According to HSE03, boron nitride (space group P-6m2) ((0001) plane strained biaxially by -4.5%) has a calculated band gap of 5.68 eV. As measured, unstrained BN (P-6m2) has an optical gap of 6.04 eV (deep-UV cryogenic micro-photoluminescence of the exciton).
At the DFT (PBEsol) level, β-cobalt aluminide shows a resistivity at 300 K of 3.8 μΩ cm. Experimentally, it has a resistivity of 14 μΩ cm (295 K).